First-principles data

HSE predicts that CuAu-I-type PtMn (uniaxial [001] strain of +0.8%) has a magnetic moment of 0.00 μB/atom.
HSE gives monoclinic Zr4VWN6 (C2/m) (remark: not the ground state) a magnetic moment of 0.22 μB/atom.
LAK predicts that orthorhombic Ag2FeBr4 (Cmmm) has a magnetic moment of 0.57 μB/atom.
Measurements on unstrained Mn2CoAl (inverse Heusler, F-43m) find a saturation moment per atom of 0.5 μB. mBJ predicts that cubic Mn2CoAl (F-43m) (uniaxial [001] strain of +1%, laterally clamped) has a magnetic moment of 1.97 μB/atom.
AM05 predicts that PtCo2Pd (P4mm) (on the lattice of FeCo2Pd) has a magnetic moment of 0.98 μB/atom.
LDA gives Zr3FeO (Pm-3m) (remark: not the ground state) a magnetic moment of 0.44 μB/atom.
Experimentally, MnCo2Al (Fm-3m) has a saturation moment per atom of 1.018 μB. r2SCAN+rVV10 predicts that MnCo2Al (Fm-3m) has a magnetic moment of 1.03 μB/atom.
vdW-DF gives orthorhombic MnPt5 (Cmmm) a magnetic moment of 0.77 μB/atom.
LDA predicts that monoclinic C2CuN2S2 (P21/c) has a magnetic moment of 0.00 μB/atom.
r2SCAN+rVV10 gives triclinic CuSnF6 (P-1) (uniaxial [010] strain of -3%) a magnetic moment of 0.12 μB/atom.
OFR2 predicts that tetragonal CoCuAl2 (P4/mmm) (in the TiCuAl2 lattice) has a magnetic moment of 0.17 μB/atom.
TASK gives rhombohedral MnCr2SnO6 (R3) a magnetic moment of 0.10 μB/atom.
GGA-PBEsol gives tetragonal NbVF6 (I4/mmm) (uniaxial [110] strain of -0.5%) a magnetic moment of 0.00 μB/atom.
HSE gives hexagonal CoS (P63/mmc) (in the TaS lattice) a magnetic moment of 0.50 μB/atom.
WC gives hexagonal InFeO3 (P63/mmc) (at 12 GPa) (remark: not the ground state) a magnetic moment of 0.54 μB/atom.
WC gives tetragonal SrMnGe (P4/nmm) (uniaxial [001] strain of +2%, laterally clamped) a magnetic moment of 0.72 μB/atom.
GGA-PBEsol gives hexagonal Cr3N (P-6m2) a magnetic moment of 0.11 μB/atom.
HSE12s gives tetragonal Ba2CaRuO6 (I4/m) (remark: not the ground state) a magnetic moment of 0.20 μB/atom.
r²SCAN gives hexagonal CsNdS2 (P63/mmc) (-1.5% (0001) biaxial strain) a magnetic moment of 0.75 μB/atom.
HISS gives D03 Fe3Ga (at 2 GPa) a magnetic moment of 2.23 μB/atom.
In the lab, NiTiO3 (R-3) shows a saturation moment per atom of 0.446 μB (in a saturating field, 1.5 K, pulsed-field magnetisation). LDA gives ilmenite-type NiTiO3 (remark: not the ground state) a magnetic moment of 0.40 μB/atom.
r²SCAN gives cubic W3Co (Pm-3n) (in the V3Co lattice) (remark: doubtful: two programs disagree under PBEsol) a magnetic moment of 0.35 μB/atom.
HSE predicts that cubic TiFeCoGa (F-43m) (in the TiFeCoAl lattice) has a magnetic moment of 0.00 μB/atom.
r²SCAN gives tetragonal Ti2Ag4Ni2B (I4/mmm) (in the Ti2Rh4Ni2B lattice) a magnetic moment of 0.43 μB/atom.